{"formula": "B19 VPt", "sg": "Pmma", "xc": "r2SCAN", "V/N [Å³/atom]": 14.0, "experiment": "VPt (P4/mmm): volume 14.08 Å³/atom (diffraction)"}
{"formula": "Zr4TiSn3O16", "sg": "Pmm2", "xc": "r2SCAN", "V/N [Å³/atom]": 12.3}
{"formula": "Ta5TiIn2", "sg": "I4/mmm", "xc": "HSE06", "V/N [Å³/atom]": 18.5}
{"formula": "HoVO4", "sg": "I41/amd", "xc": "r2SCAN", "V/N [Å³/atom]": 13.2, "experiment": "volume 13.30 Å³/atom (diffraction)"}
{"formula": "Cs2Rb2Na8AsP3", "sg": "Fmm2", "xc": "PBEsol", "V/N [Å³/atom]": 30.7}
{"formula": "Rb3Na6SbAs2O12", "sg": "I222", "xc": "PBEsol", "V/N [Å³/atom]": 16.2}
{"formula": "MgYScAl", "sg": "F-43m", "xc": "PBEsol", "V/N [Å³/atom]": 22.2}
{"formula": "ordered CuIn0.5Ga2.5P2S2", "sg": "I-42m", "xc": "PET-OMAD-S (machine-learned potential)", "V/N [Å³/atom]": 19.8}
{"formula": "Ba4Ru4AsP3F4", "sg": "I4mm", "xc": "PET-MAD-S 1.6 (machine-learned potential)", "V/N [Å³/atom]": 19.8}
{"formula": "NbRuGe", "sg": "P-6m2", "xc": "r2SCAN", "V/N [Å³/atom]": 15.4}
{"formula": "Y3Sc5C2N2S4", "sg": "Cm", "xc": "r2SCAN", "V/N [Å³/atom]": 16.2}
{"formula": "BaRhCoSn2", "sg": "P4/nmm", "xc": "PBEsol", "V/N [Å³/atom]": 21.7}
{"formula": "MnAl2O4 spinel", "sg": "Fd-3m", "xc": "HSE06", "remark": "not the ground state", "V/N [Å³/atom]": 9.8}
{"formula": "ordered Ta0.125Nb0.875N", "sg": "P-6m2", "xc": "HSE12s", "V/N [Å³/atom]": 10.4}
{"formula": "Pd2PtZn2O8", "sg": "C2/m", "xc": "PBEsol", "V/N [Å³/atom]": 11.3}
{"formula": "HfNbTi2C4", "sg": "P-1", "xc": "r2SCAN", "V/N [Å³/atom]": 11.0}
{"formula": "TiNbSi4", "sg": "C2/m", "xc": "MACE-MPA-0 (machine-learned potential)", "V/N [Å³/atom]": 14.6}
{"formula": "Ta2Pt2SiGe", "sg": "Pmn21", "xc": "HSE06", "V/N [Å³/atom]": 15.4}
{"formula": "Mg2ZnCdS3Se", "sg": "P4/mmm", "xc": "r2SCAN", "V/N [Å³/atom]": 18.8}
{"formula": "Bi2SnO5", "sg": "Cmc21", "xc": "r2SCAN", "V/N [Å³/atom]": 15.9}
{"formula": "Rb3NbSe2Te2", "sg": "Fmm2", "xc": "MS1", "V/N [Å³/atom]": 42.1}
{"formula": "Gd3YCu2O8", "sg": "Amm2", "xc": "MACE-MPA-0 (machine-learned potential)", "V/N [Å³/atom]": 13.0}
{"formula": "ordered Cs0.75Rb0.25Hg", "sg": "P1", "xc": "HSE06", "V/N [Å³/atom]": 51.2}
{"formula": "TiRu5Si4", "sg": "P4/mmm", "xc": "PBEsol", "V/N [Å³/atom]": 12.7}
{"formula": "Y2SiGe2", "sg": "C2/m", "xc": "PET-OMAD-S (machine-learned potential)", "V/N [Å³/atom]": 20.4}
{"formula": "Nb2Co2GaSb", "sg": "I-42d", "xc": "PBEsol", "V/N [Å³/atom]": 16.1}
{"formula": "ordered Sr3Si0.75Ge0.25O", "sg": "Pm", "xc": "MACE-MPA-0 (machine-learned potential)", "V/N [Å³/atom]": 25.7}
{"formula": "Ca2CuO3", "sg": "Immm", "xc": "PBEsol", "V/N [Å³/atom]": 12.2, "experiment": "volume 12.56 Å³/atom (diffraction)"}
{"formula": "MnAuSb", "sg": "F-43m", "xc": "PBEsol", "V/N [Å³/atom]": 21.2, "experiment": "volume 21.58 Å³/atom (diffraction)"}
{"formula": "ordered Mg2Si0.5Ge0.5", "sg": "P4/mmm", "xc": "vdW-DF", "V/N [Å³/atom]": 22.5}
{"formula": "ordered IrIn0.5Ga0.5", "sg": "P4/mmm", "xc": "MACE-MPA-0 (machine-learned potential)", "V/N [Å³/atom]": 15.6}
{"formula": "Fe4Pt3Pd", "sg": "P-1", "xc": "PET-OMat-S (machine-learned potential)", "V/N [Å³/atom]": 13.9}